Computed values

Q: What does r2SCAN give for monoclinic Mn5B2 (C2/c) (remark: doubtful)?
A: The volume is 11.2 Å³ per atom.

When unstrained Mo3Te4 (R-3) is measured, the volume is 24.94 Å³/atom (293 K, diffraction).
Q: What does r2SCAN give for Mo3Te4 (R-3) (-1.6% biaxial strain in the (11-20) plane)?
A: The volume is 26.0 Å³ per atom.